Compound & Symmetry & Case & Functional & Remark & Result & lab value \\
\hline
Sc6Zn7 & R-3m & - & MACE-MPA-0 (machine-learned potential) & - & formation energy -0.26 eV per atom & - \\
Fe4PtNi & P2/m & - & DFT (PBEsol) & - & lattice constant a 3.546 Å; lattice constant b 3.573 Å; lattice constant c 5.889 Å; density 11.13 g/cm³; mean distance to the nearest neighbour 2.517 Å; mean distance from Ni to its 12 nearest neighbours 2.564 Å & - \\
Co2CuAl2 & R-3m & Ga substituting for Co, 1 in 14 & DFT (PBEsol) & doubtful & net spin moment of the cell 9.584 μB & - \\
tetragonal tungsten trioxide & P4/ncc, tetragonal & - & DFT (PBEsol) & doubtful: the cell's symmetry or starting geometry may have kept it from a lower structure & volume 13.9 Å³ per atom & volume = 13.74 Å³/atom (diffraction) \\
monoclinic Hf$_{3}$S$_{2}$Se$_{3}$Te & Cm, monoclinic & neutral native tellurium interstitial (Te$_{\mathrm{i}}$), 27-site supercell & r²SCAN+D3(BJ) & - & largest shift of a host atom 1.452 Å & - \\
monoclinic Ag$_{2}$Sn$_{2}$SiGeSe$_{8}$ & C2, monoclinic & - & DFT-LDA & - & density of states within about 0.4 eV of the Fermi level 0.354 states/eV per atom & - \\
ilmenite-type zinc metastannate & R$\bar{3}$, rhombohedral & gold atom occupying a zinc lattice site (Au$_{\mathrm{Zn}}$), sublattice concentration 1/8 & hybrid DFT (HSE06) & doubtful & calculated widest gap near the Fermi level 1.773 eV & undoped ZnSnO3 (R-3): optical gap = 3.7 eV (at an unstated temperature, by optical absorption) \\
Li2PbO3 & C2/c & (010) surface, 4.6 Å film & DFT (r2SCAN) & - & surface energy 1.57 J/m² & - \\
monoclinic ordered Cd$_{0.2}$Zn$_{0.8}$Te & Cm, monoclinic & neutral vacant tellurium site (Va$_{\mathrm{Te}}$) (site 2 of 5), pure-element reservoirs, 30-atom supercell & DFT-LDA & doubtful: it includes the strain energy of another functional's geometry & formation energy 2.77 eV & - \\
tetragonal La$_{5}$AgSn$_{2}$ & I4/mmm, tetragonal & neutral lanthanum-on-tin antisite defect (La$_{\mathrm{Sn}}$), pure-element reservoirs, 32-atom supercell & DFT-LDA & doubtful: it includes the strain energy of another functional's geometry & formation energy 2.20 eV & - \\
tetragonal EuCoGe$_{3}$ & I4mm, tetragonal & - & hybrid DFT (HSE06) & - & calculated band gap 0.00 eV & - \\
palmierite-type barium orthovanadate & - & zirconium atom occupying a barium lattice site (Zr$_{\mathrm{Ba}}$) (6-fold site), 8.33% Zr substitution & hybrid DFT (HSE06) & doubtful: the cell's symmetry or starting geometry may have kept it from a lower structure & lattice constant a 5.802 Å; lattice constant c 20.90 Å; mean distance from the doped site to its 6 nearest neighbours 2.171 Å; change in volume per atom -1.832 % & - \\